Computed values

[Boltzmann equation in PET-MAD (on a structure that the potential relaxed and DFT didn't)] LuAuO2 (P63/mmc), temperature: 300: phonon MFP at 50% of cumulative κL at 300 K from the Boltzmann transport equation with an MLIP = 84.2 nm
[r2SCAN meta-GGA] tetragonal LaPtSi3 (I4mm, tetragonal): atomic volume = 18.4 A^3/atom
[r2SCAN meta-GGA] RhAlSi (Pnma): volumetric mass density = 6.07 g/cm^3, decomposition energy ΔEd (compound minus competing phases) = 137 meV atom⁻¹, crystal binding energy relative to isolated atoms = 5.21 eV/atom, N(EF) = 0.41 per eV per atom
[r2SCAN meta-GGA] orthorhombic Ag2GeS3 (Cmc21, orthorhombic): atomic volume = 22.4 A^3/atom [expt.: volume = 22.06 Å³/atom (diffraction)]
[r2SCAN meta-GGA] rhombohedral Sr2CrSbO6 (R-3, rhombohedral): atomic volume = 12.2 A^3/atom
[optB86b-vdW] beta-SnSe (Cmcm): atomic volume = 26.6 A^3/atom [expt.: SnSe (Fm-3m): volume = 27.27 Å³/atom (diffraction)]
[r2SCAN meta-GGA] trigonal lithium hexafluorogermanate (Li2GeF6) (P-31m, trigonal): net magnetic moment μ = 0.00 Bohr magnetons per atom
[r2SCAN meta-GGA] monoclinic NaCaCo2O4 (P2/m, monoclinic): atomic volume = 10.4 A^3/atom
[HSE06 hybrid DFT] triclinic Rb2Pd(CN)4 (P-1, triclinic) (remark: without LO-TO splitting): maximum zone-center phonon frequency (no LO-TO splitting) = 2260 cm⁻¹
[r2SCAN+D3] rhombohedral antimony tribromide (SbBr3) (R3, rhombohedral): conduction-band density of states effective mass = 2.806 m0, effective electron mass mn* in the direction of lowest mass = 0.733 m0, electron effective mass in the heaviest direction = 1.392 m0, splitting between the lowest and next conduction bands at the conduction band minimum = 0.02 eV, hole density-of-states effective mass = 1.416 m0, smallest principal effective mass of holes = 1.33 m0
[r2SCAN meta-GGA] LaMg2Si2 (I4/mmm): net magnetic moment μ = 0.00 Bohr magnetons per atom
[derived from G0W0@r2SCAN (with r2SCAN's spin-orbit coupling added)] trigonal KGeSiH (P3m1, trigonal): calculated abs(Eg(G0W0+SOC) − 1.7 eV) = 0.77 eV
[r2SCAN+rVV10] rhombohedral Li2TeI6 (R-3, rhombohedral): average electron effective mass = 2.66 m0
[r2SCAN meta-GGA] Bi2ZnO4 (I222) (remark: or more): mh* along the heaviest direction = 50 m0
[r2SCAN+rVV10] rhombohedral PbGeTe2 (R-3m, rhombohedral): atomic volume = 30.2 A^3/atom
[r2SCAN meta-GGA] NbMo2 (I4/mmm): electrical resistivity at 300 K = 4.5 μΩ cm
[r2SCAN+rVV10, for the best-conducting or the mean polarisation] Sr2C7P (P-1), wavelength: 633, thickness: 10: lowest plasmon energy for the most conductive or the average polarisation = 1.74 eV
[r2SCAN+rVV10] rhombohedral Ge2SbTe3Cl (R3m, rhombohedral): calculated EP at the smallest direct gap = 4.79 eV
[r2SCAN meta-GGA] orthorhombic SrGa2Br6 (Pnma, orthorhombic): net magnetic moment μ = 0.00 Bohr magnetons per atom
[r2SCAN+rVV10] rhombohedral CsRb2Ag3As2 (R-3m, rhombohedral): calculated EP at the smallest direct gap = 3.17 eV, calculated energy of the absorption threshold above the fundamental gap = 0.04 eV
[r2SCAN meta-GGA] hexagonal LiTc2Rh3 (P-6m2, hexagonal): net magnetic moment μ = 0.00 Bohr magnetons per atom
[r2SCAN+rVV10] orthorhombic CsPH2 (Amm2, orthorhombic): formation enthalpy = -0.40 eV/atom
[DFT (PBEsol)] tetragonal ZrCuGeAs (P4/nmm, tetragonal): maximum-to-minimum directional resistivity ratio = 3.86, smallest principal value of the phonon-limited resistivity tensor at 300 K = 13.06 μΩ cm, ρ(300 K) for 8 nm × 8 nm wire = 53.4 μΩ cm
[r2SCAN meta-GGA] rhombohedral La2BiTe (R-3m, rhombohedral): formation enthalpy = -1.59 eV/atom